Simulation summary

We ran DFT (LDA) on bismuth oxyselenide (#139) and found that its mean atomic volume is 18.1 Å³ per atom. Measurements on Bi2O2Se (I4/mmm) find a volume of 18.49 Å³/atom (diffraction).
When CmPd3 (#221) is calculated with DFT (r2SCAN), the mean atomic volume is 17.7 Å³ per atom.
When C28H16N2 (#15) (at 6 GPa) is calculated with HSE06+D3(BJ), the mean atomic volume is 8.0 Å³ per atom. Experimentally, C28H16N2 (C2/c) at ambient pressure has a volume of 10.38 Å³/atom (190 K, diffraction).
We ran DFT-PBEsol on Lu2SbBi (#166) and found that its mean atomic volume is 27.9 Å³ per atom.
We ran DFT-PBEsol on ZrNb2C2 (#71) and found that its mean atomic volume is 13.8 Å³ per atom.
We ran HISS on ordered Y2Se0.5Te2.5 (#12) and found that its mean atomic volume is 33.9 Å³ per atom.
We ran DFT (r2SCAN) on Mg2ScPd9 (R-3m) (at 8 GPa) and found that its mean atomic volume is 16.1 Å³ per atom.
We ran DFT (r2SCAN) on YPd5Al2 (I4/mmm) (at 20 GPa) and found that its mean atomic volume is 14.2 Å³ per atom.
When La5InSe4 (#87) (-1% uniaxial strain along [110]) is calculated with PET-OMat-S (machine-learned potential), the mean atomic volume is 29.8 Å³ per atom.
When MnCoPt6Ni6 (Cm) is calculated with DFT (r2SCAN), the mean atomic volume is 13.2 Å³ per atom.
We ran DFT (r2SCAN) on gamma''-NbNi3 and found that its mean atomic volume is 12.1 Å³ per atom. In experiments on it, the volume is 12.14 Å³/atom (diffraction).
When SrPdIn3Ga (#8) is calculated with DFT (r2SCAN), the mean atomic volume is 23.4 Å³ per atom.
When NiAgCuAl (#47) (+3% biaxial strain in the (001) plane) is calculated with DFT-PBEsol, the mean atomic volume is 13.3 Å³ per atom.
We ran DFT-PBEsol on V4CoNi3Si4 (#25) and found that its mean atomic volume is 13.2 Å³ per atom.
We ran DFT (r2SCAN) on CoPtGeSi3 (R3m) and found that its mean atomic volume is 14.7 Å³ per atom.
When RaMnTeO6 (P312) (at 2 GPa) is calculated with SCAN, the mean atomic volume is 14.8 Å³ per atom.